DFT results

At the DFT-r2SCAN level, BiOI in Pnma shows an optical permittivity ε_opt of 7.04. In experiments on AlPO4 (P3221), the electronic permittivity is 2.35 (along c, optical value quoted from Weber's handbook). At the DFT-r2SCAN level, AlPO4 in Cc shows an optical permittivity ε_opt of 2.11. Measurements on NaCl (Fm-3m) find an electronic permittivity of 2.32. According to DFT-r2SCAN, NaCl in F-43m has an optical permittivity ε_opt of 2.05. In experiments on PbCl2 (Pnma), the electronic permittivity is 4.5 (square of refractive index). According to DFT-r2SCAN, PbCl2 in P-3m1 has an optical permittivity ε_opt of 3.86. According to DFT-r2SCAN, NaICl4 in P4/mbm has an optical permittivity ε_opt of 3.42, a lowest optic-mode frequency ω_opt,min of 37 1/cm, a highest zone-centre vibrational frequency including the LO shift of 309 1/cm and an in-phase vibration frequency of Na and its periodic replicas of 81 1/cm. According to DFT-r2SCAN, NbOCl3 in P-421m has an optical permittivity ε_opt of 3.70. According to DFT-r2SCAN, NaSrSb in Pnma has an optical permittivity ε_opt of 7.88. At the DFT-r2SCAN level, CdIr2Te4 in Fd-3m shows an optical permittivity ε_opt of 14.40. At the DFT-r2SCAN level, TlPSe2S in Immm shows an optical permittivity ε_opt of 6.99. According to DFT-r2SCAN, VHgO3 in P21/c has an optical permittivity ε_opt of 5.76. At the DFT-PBEsol level, YB3O6 in C2 shows an optical permittivity ε_opt of 2.78, a frequency of the lowest Γ-point optical mode of 137 1/cm and a highest zone-centre vibrational frequency including the LO shift of 1543 1/cm. According to DFT-r2SCAN, Nb2O5 in C2 has an optical permittivity ε_opt of 4.78, a lowest optic-mode frequency ω_opt,min of 33 1/cm, a highest zone-centre vibrational frequency including the LO shift of 1025 1/cm, a max. principal BEC of Nb of 9.39 e and a greatest of the three principal refractive indices of 2.24. At the DFT-r2SCAN level, Te3O8 in C2 shows an optical permittivity ε_opt of 4.32. According to DFT-r2SCAN, Li2NaBrCl2 in Cmc21 has an optical permittivity ε_opt of 2.39, a frequency of the lowest Γ-point optical mode of 59 1/cm, a highest zone-centre vibrational frequency including the LO shift of 419 1/cm and a mean infrared-active phonon frequency of 154 1/cm. According to DFT-r2SCAN, LiBF4 in Pnma has an optical permittivity ε_opt of 1.81, a lowest optic-mode frequency ω_opt,min of -102 1/cm and a highest zone-centre vibrational frequency including the LO shift of 1191 1/cm. At the DFT-HSE06 level, TaBiO4 in P-1 shows an optical permittivity ε_opt of 5.11, a frequency of the lowest Γ-point optical mode of 47 1/cm and a highest zone-centre vibrational frequency including the LO shift of 929 1/cm.